When AgCuMg4 (No. 97) is calculated with r2SCAN+SOC, the volume per atom is 19.1 Å³ per atom. When HgAlInSe4 (I-4) is calculated with PBEsol (remark: doubtful), the εs is 13.0. When S2Se2TeZn5 (No. 160) ((10-10)-plane biaxial strain: +3%) is calculated with PBEsol, the volume per atom is 22.9 Å³ per atom. When vanadium(IV) selenide (VSe2) (No. 166) is calculated with HSE06+D3(BJ), the theoretical band gap is 0.00 eV. When AgIn3Sb2Te2 (No. 115) ((001)-plane biaxial strain: +3%) is calculated with GAM, the lowest zone-centre optic mode frequency (negative when imaginary) is 29.29 cm-1. We ran PBEsol on C2SrTi2 (No. 139) and found that its lowest zone-centre optic mode frequency (negative when imaginary) is 31.66 cm-1. When BiBr3Sr3 (No. 221) is calculated with r2SCAN (remark: without LO-TO splitting), the highest optical phonon frequency at Γ is 152 cm-1. We ran PBEsol on AlC2STi4 (No. 187) and found that its volume per atom is 12.9 Å³ per atom. When GaPS2Se2 (No. 5) is calculated with r2SCAN+D3(BJ), the directional harmonic mean hole mass ⟨1/mh*⟩⁻¹ is 0.677 m_e. When carborundum (SiC) (No. 12) (uniaxial strain ε = -3.6% along [100]) is calculated with HSE06, the theoretical band gap is 0.77 eV. As measured, unstrained SiC (phase not stated) has a band gap of 3.23 eV (one of several polytypes). We ran r2SCAN on Ti3CoIr2Al6 (Cmmm) (remark: without LO-TO splitting) and found that its highest optical phonon frequency at Γ is 383 cm-1. We ran vdW-DF2 on zinc-blende CdS (F-43m) and found that its volume per atom is 28.0 Å³ per atom. Measurements on CdS (F-43m) find a volume of 24.81 Å³/atom (diffraction). When rhombohedral graphite (C) (R-3m) is calculated with GFN1-xTB (tight binding), the volume per atom is 8.5 Å³ per atom. Experimentally, it has a volume of 8.74 Å³/atom (diffraction). We ran PBEsol on GeO10Si3Sr2 (No. 2) and found that its lowest zone-centre optic mode frequency (negative when imaginary) is 94.47 cm-1, its ε∞ (isotropic average) is 3.502 and its zero-frequency electronic refractive index (directional average) is 1.871. When CaSe8Sr3 (No. 3) (uniaxial strain ε = +1.6% along [001]) is calculated with PBEsol (remark: without LO-TO splitting), the highest optical phonon frequency at Γ is 232 cm-1. We ran PBEsol on AlMg5Pd (No. 123) (remark: without LO-TO splitting) and found that its highest optical phonon frequency at Γ is 282 cm-1. When PtRhTiZn (No. 119) is calculated with LDA, the density of states within about 0.2 eV of the Fermi energy is 0.351 states/eV per atom and the Fermi velocity averaged over the Fermi surface is 5.735 10⁵ m/s. When Ba2Cl2SiSr (No. 71) is calculated with LDA, the volume per atom is 30.8 Å³ per atom. When GaLiMoOs (No. 216) is calculated with PET-MAD-S 1.6 (machine-learned potential), the GH is 74.07 GPa, the Hill-averaged Young's modulus is 196.0 GPa, the elastic stiffness constant C11 is 236.8 GPa, the elastic stiffness constant C12 is 158.9 GPa, the elastic stiffness constant C44 is 113.7 GPa and the polycrystalline Poisson's ratio ν (Hill average) is 0.323. When Bi4Rh4S3Se (No. 146) is calculated with AM05, the theoretical band gap is 0.36 eV. We ran LDA on As2SSe2 (No. 166) ((0001)-plane biaxial strain: +1.5%) and found that its lowest zone-centre optic mode frequency (negative when imaginary) is 64.54 cm-1. When O8Sn3Ti (No. 71) is calculated with HSE06, the theoretical band gap is 3.83 eV. When Au2CdSiTe4 (No. 121) is calculated with PET-OMAD-S (machine-learned potential), the volume per atom is 30.4 Å³ per atom. When Cu2Mg3Rh (No. 164) is calculated with PBEsol (remark: without LO-TO splitting), the highest optical phonon frequency at Γ is 297 cm-1.